First-principles data

At the GLLB-SC level, a two-dimensional (2D) nanosheet of Sb2 Se2 Te1 (-1.5% biaxial strain in its plane) shows a calculated smallest valence-to-conduction band gap at the same k-point of 1.700 eV.
Experiment gives Al0.5In0.5N (alloy, wurtzite, P63mc) an optical gap of 2.56 eV (film, sputtered on sapphire, degenerate n-type 10^20-10^21 cm-3, Burstein-Moss shifted). According to HSEsol, InAlN2 in P3m1 (-2% biaxial strain in the (0001) plane) has a calculated smallest valence-to-conduction band gap at the same k-point of 1.821 eV.
According to PBE0, B2 Te5 in I4/m, No. 87 has a calculated smallest valence-to-conduction band gap at the same k-point of 2.055 eV.
In experiments on Mg1 Te1 (F-43m), the band gap is 3.5 eV (quoted in the Experimental column of Table 1). According to HSE, Mg1 Te1 in Fm-3m, No. 225 has a calculated smallest valence-to-conduction band gap at the same k-point of 3.060 eV.
According to GGA-PBE, alpha-CsSnI3 in Pm-3m, No. 221 (+2.4% uniaxial strain along [111], other dimensions held) has a calculated smallest valence-to-conduction band gap at the same k-point of 0.468 eV.
At the TPSS level, Cl1 In2 Sb1 in Pmn21, No. 31 (-1% uniaxial strain along [010]) shows a calculated smallest valence-to-conduction band gap at the same k-point of 0.606 eV.
Measurements on unstrained Ba2 O1 Te1 (P4/nmm) find an optical gap of 3.0 eV (approximate value). According to HSE06@PBE, Ba2 O1 Te1 in R-3m, No. 166 (+1.5% biaxial strain in the (11-20) plane, other dimensions held) has a calculated smallest valence-to-conduction band gap at the same k-point of 2.345 eV.
According to HSE06@PBE, ZrS2 in Pca21 has a calculated smallest valence-to-conduction band gap at the same k-point of 2.218 eV.
According to HSEsol, K1 La1 O6 Ti2 in Amm2, No. 38 (at 8 GPa) has a calculated smallest valence-to-conduction band gap at the same k-point of 3.523 eV.
In experiments on unstrained YTaO4 (C2/c), the band gap is 5.0 eV (transmittance). According to PBE0, YTaO4 in I-4m2 (on the lattice of ScTaO4) has a calculated smallest valence-to-conduction band gap at the same k-point of 5.370 eV.
When HfO2 (phase not stated) is measured, the smallest direct gap is 5.9 eV. According to GGA-PBE, c-HfO2 has a calculated smallest valence-to-conduction band gap at the same k-point of 3.990 eV.
According to GGA-PBEsol, O9 Pb1 Sr3 Ti2 in P4/mmm, No. 123 has a calculated smallest valence-to-conduction band gap at the same k-point of 1.395 eV.
At the HSE06@PBE level, Ba3 Hf1 O9 Sn2 in P4/mmm, No. 123 (-2% biaxial strain in the (001) plane) shows a calculated smallest valence-to-conduction band gap at the same k-point of 3.679 eV.
At the LDA level, Al1 Ga1 N3 Sc1 in P3m1, No. 156 shows a calculated smallest valence-to-conduction band gap at the same k-point of 2.620 eV.
According to GW (G0W0@PBE), HfSiO4 in Cmmm has a calculated smallest valence-to-conduction band gap at the same k-point of 3.752 eV.
At the GW (G0W0@PBE) level, ordered Sc0.5Al0.5N in R-3m, No. 166 shows a calculated smallest valence-to-conduction band gap at the same k-point of 3.872 eV.
At the HSE06@PBE level, GeO in Cmc21 shows a calculated smallest valence-to-conduction band gap at the same k-point of 3.163 eV.
In the lab, La1 Lu1 O3 (Pnma) shows an optical gap of 5.6 eV (at an unstated temperature, on a single crystal). According to PBE0@PBE, La1 Lu1 O3 in P3m1, No. 156 has a calculated smallest valence-to-conduction band gap at the same k-point of 6.787 eV.
According to HSE06@PBE, F1 In1 O1 in Fddd, No. 70 (+2.25% shear strain between [100] and [010]) has a calculated smallest valence-to-conduction band gap at the same k-point of 3.036 eV.
According to r²SCAN, In5Ga3Te8 in C2 (+1.5% shear strain between [100] and [010]) has a calculated smallest valence-to-conduction band gap at the same k-point of 0.682 eV.
According to GGA-PBE, ordered Hf0.25Ti0.75O2 in Cmmm, No. 65 (-1.5% biaxial strain in the (010) plane) has a calculated smallest valence-to-conduction band gap at the same k-point of 2.062 eV.
At the HSE06@PBE level, Ga3 S2 Se1 in C2/m, No. 12 (+0.8% biaxial strain in the (010) plane) shows a calculated smallest valence-to-conduction band gap at the same k-point of 2.017 eV.
According to PBE+D3(BJ), ordered MoS0.75Se0.75Te0.5 in Pm, No. 6 has a calculated smallest valence-to-conduction band gap at the same k-point of 1.021 eV.
In experiments on unstrained LiNbO3 (R3c), the smallest direct gap is 4.3 eV (single crystal, 298 K, direct transition). According to GGA-PBE, ferroelectric LiNbO3 (+1.5% biaxial strain in the (0001) plane, other dimensions held) has a calculated smallest valence-to-conduction band gap at the same k-point of 3.543 eV.
In the lab, ZnS (sphalerite, F-43m) shows a band gap of 3.6 eV. At the HSEsol level, 10H-ZnS shows a calculated smallest valence-to-conduction band gap at the same k-point of 3.107 eV.
Measurements on unstrained WO3 (P21/c) find a smallest direct gap of 3.5 eV (direct optical gap, photoelectrochemical). At the GW (G0W0@PBE) level, WO3 in P4/nmm (-4.5% biaxial strain in the (110) plane, other dimensions held) shows a calculated smallest valence-to-conduction band gap at the same k-point of 1.213 eV.
According to PBE0@PBE, W3MoSe4Te4 in Pmm2 (+1% uniaxial strain along [001]) has a calculated smallest valence-to-conduction band gap at the same k-point of 1.897 eV.
As measured, SiO2 (P42/mnm) has an optical gap of 8.75 eV (single crystal, 290 K, optical absorption threshold). At the HSE level, rutile-type SiO2 shows a calculated smallest valence-to-conduction band gap at the same k-point of 6.894 eV.
At the WC level, Mg2 O3 Zn1 in P-3m1, No. 164 (+0.75% biaxial strain in the (0001) plane) shows a calculated smallest valence-to-conduction band gap at the same k-point of 3.113 eV.
According to GGA-PBEsol, Zn2SSe in P3m1 has a calculated smallest valence-to-conduction band gap at the same k-point of 1.333 eV.
According to HSE, O5 Ta1 V1 in Pmm2, No. 25 has a calculated smallest valence-to-conduction band gap at the same k-point of 2.632 eV.
According to GGA-PBE, a two-dimensional (2D) nanosheet of Mo1 S6 W2 (+0.8% uniaxial strain in its plane, at right angles to a shortest lattice vector) has a calculated smallest valence-to-conduction band gap at the same k-point of 1.743 eV.